[LDA] cubic PbFe2SnO6 (Fm-3m, no. 225): computed bandgap = 0.00 eV
[revPBE+D3] wurtzite AlN (P63mc), -4.5% uniaxial strain along [11-20], other dimensions held: harmonic average of the effective mass of holes over crystal directions = 0.832 m0
[PBEsol] hexagonal AgSn2AsBr2 (P-6m2, no. 187): density of states within about 0.2 eV of the Fermi energy = 0.132 states/eV per atom
[PBEsol] hexagonal ordered W0.5Mo0.5Co3 (P-6m2, no. 187): ΔE_f = -0.12 eV atom⁻¹
[PET-OMAD-S+D3(BJ) (machine-learned potential)] rhombohedral BiSbSe3 (R3m, no. 160) (remark: without LO-TO splitting): maximum zone-center phonon frequency (no LO-TO splitting) = 199 1/cm
[revTPSS] hcp aluminum: cell volume per atom = 16.2 A^3/atom; vs experimental value: Al (Fm-3m): volume 16.60 Å³/atom (diffraction)
[PBEsol] cubic sodium thioarsenate (Na3AsS4) (I-43m, no. 217), cell parameters taken from Na3PS4 (remark: without LO-TO splitting): maximum zone-center phonon frequency (no LO-TO splitting) = 395 1/cm
[SevenNet-0+D3(BJ) (machine-learned potential)] Mg4CdZnO6 (P2/m): cell volume per atom = 10.1 A^3/atom
[rev-vdW-DF2] trigonal SnSSe (P3m1, no. 156), P3m1 chemical order, 20% hetero-pairs: ΔE_f = -0.41 eV atom⁻¹
[SevenNet-l3i5 (machine-learned potential)] rhombohedral ordered Na0.5Li0.5TaO3 (R3, no. 146): Hill-averaged shear modulus G_H = 65.09 GPa, VRH-averaged elastic modulus E = 161.6 GPa, C11 = 194.2 GPa, C12 = 45.74 GPa, C13 = 63.35 GPa, C33 = 204.0 GPa
[optB88-vdW] 2H graphite (carbon), (0001) in-plane biaxial strain of +1%: cell volume per atom = 8.9 A^3/atom; vs experimental value: unstrained C (P63/mmc): volume 8.82 Å³/atom (diffraction)
[PBEsol] orthorhombic K2BiSbF12 (Cmmm, no. 65), +1.5% uniaxial deformation along [100]: cell volume per atom = 17.7 A^3/atom
[SevenNet-0 (machine-learned potential)] Ba2ZrRuO6 (P4/mmm): ΔE_f = -2.51 eV atom⁻¹
[PET-OMat-S (machine-learned potential)] tetragonal YGa2AlN4 (P-42m, no. 111): cell volume per atom = 13.0 A^3/atom
[PET-OMat-S (machine-learned potential)] tetragonal PbGe4Se2Te3 (I4mm, no. 107): softest optical mode frequency at q = 0 (negative if unstable) = -102.1 1/cm
[MACE-MPA-0 (machine-learned potential)] tetragonal ordered Sn0.1Si0.9 (I-4m2, no. 119): cell volume per atom = 21.8 A^3/atom
[PW91] rhombohedral ordered AlP0.5As0.5 (R3m, no. 160): computed E_g^dir = 2.227 eV
[WC] tetragonal Ca3Hf3Cd2C2 (P-4m2, no. 115) (remark: doubtful: it includes the strain energy of another functional's geometry): ΔE_f = -0.08 eV atom⁻¹
[r²SCAN+D3(BJ)] 1T-ZrSe2 (P-3m1): ΔE_f = -1.58 eV atom⁻¹
[HSE03] fluorite PrO2 (Fm-3m, no. 225): computed bandgap = 0.00 eV; vs experimental value: optical gap 2.0 eV (from O 2p to Pr 4f states, at an unstated temperature, by diffuse reflectance)
[LDA] Ge2As2Te5 (P-3m1), at 0.5 GPa: cell volume per atom = 26.1 A^3/atom
[rev-vdW-DF2] MnCl2 (C2/m), +0.75% shear strain between [100] and [010]: net magnetization = 0.00 μB/atom
[EAM (force field)] rhombohedral Ta2WCo9 (R3m, no. 160), +0.75% uniaxial deformation along [11-20]: cell volume per atom = 12.2 A^3/atom
[rev-vdW-DF2] rhombohedral GaAlO3 (R3c, no. 161), under 2.5 GPa: cell volume per atom = 9.2 A^3/atom
[PBEsol+SOC] tetragonal ordered CdS0.5Se0.5 (P4/mmm, no. 123), +1.6% uniaxial deformation along [001]: cell volume per atom = 21.1 A^3/atom
[SevenNet-0+D3(BJ) (machine-learned potential)] monoclinic ordered Bi2Se1.5Te1.5 (Pm, no. 6), (001) in-plane biaxial strain of +1%: energy relative to the unstrained structure = 0.809 meV per atom, average in-plane stress (σ_xx + σ_yy)/2 (tensile > 0) = 0.429 GPa
[SevenNet-0 (machine-learned potential)] tetragonal LaLuAl2O6 (P4/mmm, no. 123): cell volume per atom = 10.5 A^3/atom
[PBEsol+D3(BJ)] tetragonal ordered Si0.5Ge0.5O2 (I4_1md, no. 109), -1% uniaxial deformation along [001]: computed bandgap = 3.12 eV
[PBEsol] wurtzite magnesium telluride, relaxed from Cmc2_1: cell volume per atom = 33.4 A^3/atom; vs experimental value: volume 33.00 Å³/atom (diffraction)
[PBE+D3(BJ)] LaSbN2I2 (Pmm2): computed bandgap = 0.00 eV
[PBE] trigonal AuGaTe2 (P3m1, no. 156): computed bandgap = 0.00 eV
[r²SCAN+rVV10] orthorhombic CuSn2ZnO4 (Imm2, no. 44), under 3 GPa: net magnetization = 0.12 μB/atom